{"compound": "(1 1 0)-oriented Br1 I1 K2 surface", "space_group": "P4/mmm, No. 123", "system": "slab thickness = 11.9 Å", "method": "DFT-PBE", "E_surf [J m⁻²]": 0.12}
{"compound": "(11-20)-oriented As2 In5 Sb3 surface", "space_group": "R3m, No. 160", "system": "slab thickness = 4.5 Å", "method": "DFT-r2SCAN", "E_surf [J m⁻²]": 0.38}
{"compound": "NbVO5", "space_group": "Cc", "system": "neutral O vacancy (site 1 of 5), 28-atom cell", "method": "DFT-PBE", "remark": "doubtful", "net magnetic moment of the simulation cell (spin only) [Bohr magnetons]": 1.999, "highest spin magnetic moment among all atomic sites [Bohr magnetons]": 0.888}
{"compound": "(0 0 1)-oriented fcc Ru surface", "system": "slab thickness = 13.2 Å", "method": "DFT (LDA)", "remark": "doubtful: it includes the strain energy of another functional's geometry", "E_surf [J m⁻²]": 3.70}
{"compound": "In3GaP4", "space_group": "Cm", "method": "DFT-PBEsol", "V/N [A^3/atom]": 24.0}
{"compound": "(0 0 1)-oriented P4 Ta1 surface", "space_group": "C2/c, No. 15", "system": "slab thickness = 5.5 Å", "method": "DFT-PBEsol", "E_surf [J m⁻²]": 0.89}
{"compound": "Co2Ni2AlIn3", "space_group": "I4mm", "method": "revPBE", "net magnetization [Bohr magnetons per atom]": 0.18}
{"compound": "In1 Sb1 Te3", "system": "bismuth dopant on a tellurium site (next to 3 In and 3 Sb) in a sheet, on 1 of 12 sublattice sites", "method": "PBE+D3(BJ)", "work function φ [eV]": 4.95}
{"compound": "(11-20)-oriented C1 Ga2 O1 surface", "space_group": "P3m1, No. 156", "system": "slab thickness = 5.0 Å", "method": "PBE+D3", "remark": "doubtful: it includes the strain energy of another functional's geometry", "E_surf [J m⁻²]": 1.60}
{"compound": "(1 0 0)-oriented C4 Ru1 Sc3 surface", "space_group": "Immm, No. 71", "system": "slab thickness = 4.9 Å", "method": "DFT-PBEsol", "density of electronic states g(E) within roughly 0.2 eV on either side of the Fermi level [states/eV per atom]": 0.749}
{"compound": "SnSb", "space_group": "P4/mmm", "system": "(100) surface, 9.3 Å film", "method": "PW91", "remark": "doubtful: it includes the strain energy of another functional's geometry", "E_surf [J m⁻²]": 0.34}
{"compound": "CuPt-ordered InAlP2", "space_group": "R3m", "method": "r²SCAN+SOC", "remark": "doubtful: it includes the strain energy of another functional's geometry", "formation energy [eV atom⁻¹]": -0.53}
{"compound": "rock-salt ScN", "space_group": "Fm-3m", "system": "(001) surface, 9.0 Å film", "method": "DFT-PBE", "average nearest-neighbour interatomic distance [Å]": 2.194, "z_max − z_min of the slab's atomic positions [Å]": 6.677, "shortest interatomic distance [Å]": 2.183}
{"compound": "WMoS2Se2", "space_group": "P3m1", "system": "neutral S vacancy (site 2 of 4), 36-atom cell", "method": "DFT-PBE", "calculated largest energy gap near the Fermi level [eV]": 0.328, "calculated energy gap between occupied and unoccupied states [eV]": 0.000, "expt.": "WMoS2Se2 (alloy, P63/mmc): optical gap = 1.74 eV (nanostructure, UV-Vis absorbance)"}
{"compound": "C1 Si3", "space_group": "P3, No. 143", "method": "DFT-PBE", "V/N [A^3/atom]": 14.9}
{"compound": "Al5 Cd2", "space_group": "I4/mmm, No. 139", "system": "gallium dopant on a cadmium site, on 1 of 10 sublattice sites", "method": "DFT-PBEsol", "lattice parameter a [Å]": 2.919, "c-axis lattice parameter [Å]": 29.23, "average of the 12 shortest interatomic distances from the doping site [Å]": 2.948, "change in cell volume per atom [%]": -0.783}
{"compound": "GeSi2N4", "space_group": "I-42d", "system": "neutral Ge-on-Si antisite, 28-atom cell", "method": "PBE+D3(BJ)", "calculated largest energy gap near the Fermi level [eV]": 2.933, "calculated energy gap between occupied and unoccupied states [eV]": 2.933}
{"compound": "CaHfIrZn", "space_group": "F-43m", "system": "neutral Ca-on-Zn antisite, 32-atom cell", "method": "DFT-PBE", "density of electronic states g(E) within roughly 0.4 eV on either side of the Fermi level [states/eV per atom]": 0.571}
{"compound": "Ag2 Br1 Cl2 Li1", "space_group": "P3m1, No. 156", "method": "LAK", "remark": "doubtful: it includes the strain energy of another functional's geometry", "formation energy [eV atom⁻¹]": -1.15}
{"compound": "Ge1 Hf1 O8 Si1 Zr1", "space_group": "I-4m2, No. 119", "method": "DFT-PBEsol", "remark": "doubtful: it includes the strain energy of another functional's geometry", "formation energy [eV atom⁻¹]": -2.96}
{"compound": "Al3 B1 Ga2 N6", "space_group": "P31m, No. 157", "method": "DFT-r2SCAN", "V/N [A^3/atom]": 9.8}
{"compound": "AlBN2", "space_group": "Pmc21", "system": "Cd substituting for Al, 1 in 8", "method": "DFT-PBEsol", "remark": "doubtful: the moment doesn't fit the electron count, so bands are partly filled on this k-mesh", "net magnetic moment of the simulation cell (spin only) [Bohr magnetons]": 0.883, "highest spin magnetic moment among all atomic sites [Bohr magnetons]": 0.141}
{"compound": "(1 0 0)-oriented CrB-type CaSi surface", "space_group": "Cmcm, No. 63", "system": "slab thickness = 11.2 Å", "method": "PET-OMat-S (machine-learned potential)", "E_surf [J m⁻²]": 0.90}
{"compound": "N2 Nb1 Zr1", "space_group": "P-6m2, No. 187", "method": "DFT-PBE", "V/N [A^3/atom]": 11.4}
{"compound": "hcp Co", "space_group": "P63/mmc", "system": "(0001) surface, 17.8 Å film", "method": "DFT-PBEsol", "work function φ [eV]": 5.13, "expt.": "work function = 5.1 eV (hcp, (0001) face, 300 K, photoemission)"}
{"compound": "H5As3O10", "space_group": "P-1", "system": "sheet, 2 layers", "method": "PBEsol+D3(BJ)", "electron affinity [eV]": 3.83}
{"compound": "Co3 Ge2 Nb2 Si1 Ta1", "space_group": "Amm2, No. 38", "method": "revPBE", "spin polarization P close to the Fermi level [%]": -3.41, "highest spin magnetic moment among all atomic sites [Bohr magnetons]": 0.395}
{"compound": "(0 0 1)-oriented B20 CoGe surface", "space_group": "P2_13, No. 198", "system": "slab thickness = 9.3 Å", "method": "DFT-PBE", "average nearest-neighbour interatomic distance [Å]": 2.366, "z_max − z_min of the slab's atomic positions [Å]": 7.903, "shortest interatomic distance [Å]": 2.325}
{"compound": "(11-20)-oriented Al1 Cu1 surface", "space_group": "P-6m2, No. 187", "system": "slab thickness = 12.4 Å", "method": "DFT (LDA)", "remark": "doubtful: it includes the strain energy of another functional's geometry", "E_surf [J m⁻²]": 1.29}
{"compound": "(0 1 0)-oriented K2 Pb1 Si1 Te4 surface", "space_group": "C2/m, No. 12", "system": "slab thickness = 4.2 Å", "method": "WC", "valence band maximum below the vacuum level [eV]": 4.59}
{"compound": "Ga2 Y1", "space_group": "P6/mmm, No. 191", "system": "neutral vacant gallium site, 24-atom simulation cell", "method": "DFT-r2SCAN", "average displacement of first-nearest-neighbor atoms away from the defect site [Å]": -0.210, "max. displacement of host atoms [Å]": 0.210}
{"compound": "Ca4 Ge1 Si1", "space_group": "P4/mmm, No. 123", "system": "bismuth dopant on a germanium site, on 1 of 4 sublattice sites", "method": "SevenNet-0 (machine-learned potential)", "substitutional energy [eV]": -0.65}